- MgZn2-type HfMn<sub>2</sub>: r²SCAN+rVV10 lattice constant a 5.125 Å, lattice constant c 8.215 Å [expt.: a = 5.007, c = 8.237 Å (MgZn2 type (C14))]
- 1T-ZrSe<sub>2</sub> (#164): PBEsol volume 24.6 Å³ per atom
- Cu3Au-type HfRh<sub>3</sub>: r2SCAN formation energy -0.80 eV per atom
- monoclinic K<sub>2</sub>WO<sub>4</sub> (#12): BEEF-vdW lattice constant a 12.664 Å, lattice constant b 6.281 Å, lattice constant c 7.748 Å, cell angle β 116.01 degrees [expt.: a = 12.39, b = 6.105, c = 7.56 Å (crystal structure determination, on the paper's own axes)]
- CsSmCdSe3 (Cmcm): rev-vdW-DF2 formation energy -1.39 eV per atom
- B2 YCu: r²SCAN0 lattice constant a 3.480 Å [expt.: a = 3.476 Å (CsCl type, 298 K)]
- Zn2PN3 (Cmc21): BLYP lattice constant a 9.510 Å, lattice constant b 5.558 Å, lattice constant c 5.046 Å [expt.: a = 9.418, b = 5.44, c = 4.948 Å (powder X-ray diffraction, on the paper's own axes)]
- C15 CaAl2 (Fd-3m): SCAN bulk modulus 60 GPa [expt.: bulk modulus = 47 GPa]
- half-Heusler MnPtSn: B3LYP net magnetic moment 1.48 μB per atom [expt.: saturation moment per atom = 1.17 μB (ground state)]
- M-fergusonite SmNbO<sub>4</sub>: HSE06 (remark: 4f levels left out) calculated least direct gap 5.41 eV [expt.: band gap = 4.95 eV (monoclinic fergusonite, powder, UV-vis diffuse reflectance)]
- β-CdTeO<sub>3</sub>: r²SCANh volume 15.0 Å³ per atom [expt.: volume = 14.95 Å³/atom (293 K, diffraction)]
- cubic Ni<sub>2</sub>ZrAl (#225): revPBE spin moment of Ni 0.00 μB
- trigonal SrBi<sub>2</sub>O<sub>6</sub> (#162): rev-vdW-DF2 volume 16.2 Å³ per atom [expt.: volume = 15.77 Å³/atom (diffraction)]
- triclinic V<sub>4</sub>O<sub>7</sub> (#2): vdW-DF3-opt2 formation energy -2.55 eV per atom [expt.: formation enthalpy = -635 kcal/mol, or -2.5 eV/atom (298 K)]
- orthorhombic Sr(N<sub>3</sub>)<sub>2</sub> (#70): HSE06+D3 calculated least direct gap 5.05 eV
- B1 HfC: BLYP isotropic shear modulus 170 GPa, isotropic Young's modulus 406 GPa, isotropic Poisson's ratio 0.193, elastic constant C11 451 GPa, elastic constant C12 105 GPa, elastic constant C13 105 GPa [expt.: shear modulus = 179 GPa (ceramic, 298 K, self-bonded sintered compact), Young's modulus = 464 GPa, Poisson's ratio = 0.17 (298 K), C11 = 500 GPa, C12 = 114 GPa (B1 NaCl, 298 K)]
- γ-CuTi-type TiAg: revPBE+D3 formation energy -0.07 eV per atom [expt.: formation enthalpy = -3.199 kJ/mol (powder, direct synthesis calorimetry)]
- ulexite (NaCaB<sub>5</sub>O<sub>6</sub>(OH)<sub>6</sub>·5H<sub>2</sub>O): PBE+D3 isotropic shear modulus 20.1 GPa, isotropic Young's modulus 51.7 GPa, isotropic Poisson's ratio 0.286, elastic constant C11 82.5 GPa, elastic constant C12 18.6 GPa, elastic constant C13 21.3 GPa
- cubic SrB<sub>6</sub> (#221): r²SCAN+D4 lattice constant a 4.177 Å [expt.: a = 4.193 Å]
- orthorhombic Cs<sub>2</sub>HgSe<sub>2</sub> (#55): r²SCAN0 calculated band gap 3.72 eV [expt.: optical gap = 3.0 eV (at an unstated temperature, by diffuse reflectance, on a powder)]
- GdIn3 (Pm-3m): vdW-DF-cx (remark: in its own antiferromagnetic order) net magnetic moment 0.00 μB per atom
- rock salt LaSb (#225): r²SCAN+rVV10 lattice constant a 6.532 Å [expt.: a = 6.488 Å (NaCl type)]
- cubic CuAl<sub>2</sub>O<sub>4</sub> (#227): r²SCAN+D3 volume 9.2 Å³ per atom [expt.: volume = 9.40 Å³/atom (diffraction)]
- hexagonal Re<sub>2</sub>C (#194): rVV10 volume 12.0 Å³ per atom
- zinc blende ZnS: revTPSS longitudinal speed of sound 5.29 km/s, transverse speed of sound 2.77 km/s, Debye temperature 337 K [expt.: longitudinal speed of sound = 5.36 km/s (sphalerite), transverse speed of sound = 2.56 km/s (sphalerite, mean value for mineral), Debye temperature = 310 K (sphalerite)]
- orthorhombic CsGeB<sub>3</sub>O<sub>7</sub> (#33): vdW-DF-cx formation energy -2.31 eV per atom
- TaCl5 (C2/m): r²SCAN+rVV10 volume 26.1 Å³ per atom [expt.: volume = 26.38 Å³/atom (193 K, diffraction)]
- hexagonal FeGe: r2SCAN lattice constant a 4.993 Å, lattice constant c 4.088 Å [expt.: a = 4.997 Å (hexagonal)]
- 312 MAX phase Ti<sub>3</sub>GeC<sub>2</sub>: PBEsol bulk modulus 190 GPa [expt.: bulk modulus = 169 GPa (sound velocities)]
- B2 TiCo: r²SCAN+rVV10 bulk modulus 165 GPa [expt.: bulk modulus = 154 GPa]
- bcc W: rev-vdW-DF2 isotropic shear modulus 153 GPa, isotropic Young's modulus 396 GPa, isotropic Poisson's ratio 0.291, elastic constant C11 536 GPa, elastic constant C12 207 GPa, elastic constant C13 207 GPa [expt.: shear modulus = 161 GPa (bcc), Young's modulus = 407 GPa (bcc, 293 K), Poisson's ratio = 0.28 (bcc), C11 = 501 GPa (bcc), C12 = 204.53 GPa (bcc, single crystal, 300 K, adiabatic)]
- Heusler Ru2MnGa (Fm-3m): rVV10 volume 13.7 Å³ per atom